## GaNiPdTi [#216], on the lattice of TiPdNiAl
r2SCAN meta-GGA results
DOS within ~0.2 eV of E$_F$: 0.791 states/eV per atom
average v$_F$: 3.019 10⁵ m/s
largest local spin magnetic moment μ$_{spin}$: 0.000 μB
Drude ħω_p (rms average over x, y and z): 3.934 eV
direction-averaged ρλ: 10.45 10⁻¹⁶ Ω m²

## Cu4AlSn [F-43m]
GGA-PBEsol results
remark: doubtful
DOS within ~0.2 eV of E$_F$: 0.263 states/eV per atom

## As$_3$SSc$_4$ [#65]
MS-B86bl results
DOS within ~0.2 eV of E$_F$: 0.231 states/eV per atom

## Ti3Nb3Ir2 [R32]
WC results
DOS within ~0.2 eV of E$_F$: 0.764 states/eV per atom

## RhSi [P213], on the lattice of CoSi
TM results
DOS within ~0.2 eV of E$_F$: 0.096 states/eV per atom

## Al$_2$Mo$_5$Pt [#115]
GGA-PBEsol results
DOS within ~0.2 eV of E$_F$: 0.736 states/eV per atom
VRH shear modulus G: 93.50 GPa
Young's modulus (Voigt–Reuss–Hill average): 247.2 GPa
elastic stiffness constant C$_{11}$: 401.9 GPa
elastic stiffness constant C$_{12}$: 160.2 GPa
elastic stiffness constant C$_{13}$: 139.9 GPa

## AuPt$_4$ [#12]
HSE06 hybrid DFT results
remark: doubtful: this method may have relaxed the cell to another structure than the given one
DOS within ~0.2 eV of E$_F$: 0.951 states/eV per atom

## CaPt5 [P6/mmm]
r²SCAN-L results
DOS within ~0.2 eV of E$_F$: 0.627 states/eV per atom

## LuScCS [R3m]
MS-PBEl results
DOS within ~0.2 eV of E$_F$: 0.038 states/eV per atom

## As$_2$LaMgNi$_2$ [#164]
TM results
DOS within ~0.2 eV of E$_F$: 0.483 states/eV per atom

## CuRu [#141]
DFT-LDA results
DOS within ~0.2 eV of E$_F$: 1.015 states/eV per atom
average v$_F$: 3.220 10⁵ m/s

## Co$_2$B (dicobalt boride) [#140], at 8 GPa
HSE12s results
remark: doubtful: it relaxed to a cell whose proportions differ from the given one's by over 8%
DOS within ~0.2 eV of E$_F$: 0.221 states/eV per atom
spin polarization near the Fermi level: -23.35 %
largest local spin magnetic moment μ$_{spin}$: 1.997 μB
experiment: Co2B (I4/mcm) at ambient pressure: ordered moment = 0.81 μB (single crystal, for Co, magnetometry)

## Au$_2$CaPt [#123]
GGA-PBEsol results
DOS within ~0.2 eV of E$_F$: 0.157 states/eV per atom
average v$_F$: 8.014 10⁵ m/s
VRH shear modulus G: 46.03 GPa
Young's modulus (Voigt–Reuss–Hill average): 123.4 GPa
elastic stiffness constant C$_{11}$: 183.4 GPa
elastic stiffness constant C$_{12}$: 92.51 GPa

## SiTaV [#129]
HSE06 hybrid DFT results
DOS within ~0.2 eV of E$_F$: 0.513 states/eV per atom

## GaGeMn [#129], -2.4% uniaxial strain along [100]
LDA+SOC results
DOS within ~0.2 eV of E$_F$: 0.720 states/eV per atom
largest local spin magnetic moment μ$_{spin}$: 2.010 μB
magnitude of the largest atomic orbital magnetic moment: 0.028 μB
experiment: unstrained GaGeMn (Cu2Sb type, P4/nmm): ordered moment = 1.66 μB (for Mn, M(I) site)

## C$_5$Si$_3$TiW [#156], -0.8% uniaxial strain along [11-20]
SCAN+rVV10 results
remark: doubtful: the cells may differ in a second way, such as a distortion that only some of them made, so their differences needn't come from the stated change
DOS within ~0.2 eV of E$_F$: 0.236 states/eV per atom
strain energy E$_s$: -1.118 meV/atom
stress along the uniaxial loading direction (positive for tension): -1.199 GPa